Calculated properties

Within a learned potential, which relaxed it where DFT didn't, Gd₁₃Pd₂Ga₃ (space group Immm, #71) is found to have a volume of the structure optimised with an ML potential alone of 27.51 Å³ per atom, a MLIP formation energy of the MLIP-relaxed structure of -0.392 eV/atom and an energy above the hull after geometry optimization with a machine-learning force field alone of 56 meV atom⁻¹.
Li₅Fe₃O₈ (space group P2/m, #10) was studied in PBE+U, where its density equals 3.80 g/cm^3.
Within r2SCAN meta-GGA, YPd₂Si₂ (space group P4/nmm, #129) is found to have a total magnetic moment per atom of 0.0 Bohr magnetons per atom.
As measured, MgF2 (P42/mnm) has a band gap of 12.4 eV (reflectance). MgF2 (space group R-3) was studied in r2SCAN+U, where its computed energy band gap equals 8.2 eV.